{"formula": "Heusler AlRu₂Nb", "case": "Ca(Nb) center, substituted fraction x = 1/8", "xc": "DFT-HSE06", "substitution energy [eV]": 4.30}
{"formula": "cadmium germanium phosphide chalcopyrite", "xc": "DFT (LDA)", "volume [Å³/atom]": 21.7, "experimental value": "volume = 22.15 Å³/atom (diffraction)"}
{"formula": "ScMgSe₂", "sg": "R3m", "case": "S(Se) center (site 1 of 2), substituted fraction x = 1/14", "xc": "DFT-r2SCAN", "lattice constant a [Å]": 3.765, "lattice constant c [Å]": 19.94, "mean distance from the doped site to its 6 nearest neighbours [Å]": 2.666, "change in volume per atom [%]": -0.921}
{"formula": "Fe5Pt4Pd", "sg": "P4/mmm", "xc": "DFT (LDA)", "net magnetic moment [μB/atom]": 1.65}
{"formula": "ScAuCuGa", "sg": "F-43m", "case": "(110) surface, 11.2 Å film", "xc": "DFT (LDA)", "density of states within about 0.2 eV of the Fermi level [states/eV per atom]": 0.493}
{"formula": "Ga₇InAsP₇", "sg": "Pm", "case": "distant dopant pair", "xc": "DFT-r2SCAN", "remark": "doubtful: the cells may differ in a second way, such as a distortion that only some of them made, so their differences needn't come from the stated change", "interaction energy of the pair (negative for attraction) [eV]": 0.095}
{"formula": "ZrGe₂Si₃N₈", "sg": "Imm2", "case": "C(N) center (next to 1 Ge and 3 Si), substituted fraction x = 1/16", "xc": "vdW-DF-cx", "net spin moment of the cell [μB]": 0.970, "largest spin moment on one atom [μB]": 0.436}
{"formula": "ZnPdLa₃", "sg": "C2/m", "case": "(110)-oriented surface, film thickness 10.4 Å", "xc": "DFT-PBEsol", "surface energy [J/m2]": 1.00}
{"formula": "Mo₇W₅", "sg": "P2/m", "case": "neutral W(Mo) center (site 4 of 4), 24-site supercell, μ_Mo at the Mo-rich limit", "xc": "r²SCAN+SOC", "remark": "doubtful: it includes the strain energy of another functional's geometry", "formation energy [eV]": 0.00}
{"formula": "rock-salt SrS", "sg": "Fm-3m", "case": "(110) surface, 4.2 Å film", "xc": "HISS", "remark": "doubtful: it includes the strain energy of another functional's geometry", "surface energy [J/m2]": 0.76}
{"formula": "caesium hexafluorobromate", "sg": "R3̄", "xc": "DFT-r2SCAN", "remark": "doubtful", "hole mass (harmonic mean over directions) [m_e]": 4.120}
{"formula": "Cu2GeS3", "sg": "Cmc21", "case": "(110) surface, 11.1 Å film", "xc": "DFT-HSE06", "calculated smallest direct gap [eV]": 2.008, "experimental value": "bulk Cu2GeS3 (Cc): band gap = 1.65 eV (powder, 295 K, quantum-efficiency edge)"}
{"formula": "WNb₂Si₂", "sg": "P4/mbm", "case": "(100)-oriented surface, film thickness 9.8 Å", "xc": "rVV10", "remark": "doubtful: it includes the strain energy of another functional's geometry", "surface energy [J/m2]": 2.44}
{"formula": "CV₂", "sg": "P3̄m1", "case": "Au(V) center, substituted fraction x = 1/18", "xc": "DFT-PBEsol", "density of states within about 0.4 eV of the Fermi level [states/eV per atom]": 0.590}
{"formula": "CuAgBa₂", "sg": "R3m", "case": "(112̄0)-oriented surface, film thickness 6.9 Å", "xc": "r²SCAN+SOC", "work function [eV]": 2.61}
{"formula": "AgRbO₂", "sg": "Pmmm", "case": "N(O) center, substituted fraction x = 1/16", "xc": "DFT-r2SCAN", "calculated widest gap near the Fermi level [eV]": 1.073, "calculated gap between filled and empty levels [eV]": 1.073}